Calculated properties

* Ba<sub>2</sub>Bi<sub>3</sub>TaO<sub>12</sub> (space group P-31m): DFT-HSE06 theoretical energy gap 2.87 eV
* GdZn<sub>3</sub>N<sub>16</sub>H<sub>32</sub>SeCl<sub>7</sub> (space group Pm): DFT-HSE06 theoretical energy gap 4.43 eV
* Sr<sub>4</sub>Ti<sub>3</sub>O<sub>10</sub> (space group I4/mmm): DFT-HSE06 theoretical energy gap 3.38 eV; vs lab value: Sr4Ti3O10 (I4/mmm): band gap = 3.39 eV (film, 49.3 nm, in the basal plane, ellipsometry and reflectivity)
* Hg7In2Se8S2 (space group P-4): DFT-HSE06 theoretical energy gap 1.08 eV
* chalcopyrite CuAlS2 (space group I-42d): DD-RSH-CAM with spin-orbit coupling theoretical energy gap 3.94 eV; vs lab value: band gap = 3.5 eV (chalcopyrite, 298 K)
* Cd<sub>3</sub>O<sub>2</sub>S (space group Cc): DFT-HSE06 theoretical energy gap 1.14 eV
* wolframite-type ScTaO4 (space group P2/c): DFT-HSE06 theoretical energy gap 5.83 eV
* Th<sub>3</sub>Ge (space group I-4), without spin polarization: DFT-r2SCAN theoretical energy gap 0.00 eV
* Li<sub>2</sub>Ga<sub>2</sub>TiGeO<sub>8</sub> (space group P222<sub>1</sub>): DFT-HSE06 theoretical energy gap 4.79 eV
* PbSi<sub>17</sub>O<sub>36</sub> (space group I-4): DFT-r2SCAN theoretical energy gap 3.43 eV
* Ga<sub>3</sub>Te<sub>2</sub>Se (space group Cm): rev-vdW-DF2 theoretical energy gap 0.42 eV; vs lab value: Ga3Te2Se (alloy, C2/m): band gap = 1.78 eV (nanostructure, room-temperature photoluminescence)
* Zn<sub>2</sub>PtO<sub>4</sub> (space group P4<sub>1</sub>22): DFT-HSE06 theoretical energy gap 3.51 eV
* Sc4SnSe3 (space group I4/mmm): r2SCAN+rVV10 theoretical energy gap 0.00 eV
* ScRh<sub>3</sub>Ge<sub>2</sub> (space group Imma): DFT (LDA) theoretical energy gap 0.00 eV
* Bi<sub>2</sub>Mg<sub>4</sub>O<sub>9</sub> (space group Pbcn): DFT-HSE06 theoretical energy gap 2.71 eV
* CsBa2La4Al3Ti2Ta2O22 (space group P4/mmm): DFT-r2SCAN theoretical energy gap 2.30 eV